NbSnS2Se2 (space group P-6m2) | DFT-LDA | lowest optical phonon at the zone centre (negative if imaginary): 38.51 cm⁻¹
Sr2LuAgF8 (space group I4/mmm) | PET-MAD-S 1.6+D3(BJ) (machine-learned potential) | lowest optical phonon at the zone centre (negative if imaginary): 92.71 cm⁻¹
Ba2Ga3Si (space group P-6m2) | PET-OMAD-S (machine-learned potential) | lowest optical phonon at the zone centre (negative if imaginary): 27.97 cm⁻¹
CrSn2 (space group P6222) | SevenNet-l3i5 (machine-learned potential) (remark: not the ground state) | lowest optical phonon at the zone centre (negative if imaginary): 30.33 cm⁻¹
TeO2 (space group Fdd2) | r2SCAN meta-GGA | lowest optical phonon at the zone centre (negative if imaginary): 141.7 cm⁻¹ | mean electronic relative permittivity: 4.397 | long-wavelength refractive index (mean over directions): 2.097 [experiment: TeO2 (alpha, tetragonal paratellurite, P41212): electronic permittivity 5.38 (single crystal, along c, 300 K, FT-IR reflectance); TeO2 (paratellurite, P41212): refractive index 2.41 (single crystal)]
TaNbW3 (space group I4mm) | SevenNet-l3i5 (machine-learned potential) | lowest optical phonon at the zone centre (negative if imaginary): 87.24 cm⁻¹
MgB2GeN4 (space group I-42m), +2.4% [100] uniaxial strain, lateral dimensions fixed | r2SCAN meta-GGA | lowest optical phonon at the zone centre (negative if imaginary): 316.7 cm⁻¹ | mean electronic relative permittivity: 5.058 | long-wavelength refractive index (mean over directions): 2.249
Ta8MnMo (space group P-1) | GGA-PBEsol | lowest optical phonon at the zone centre (negative if imaginary): 108.0 cm⁻¹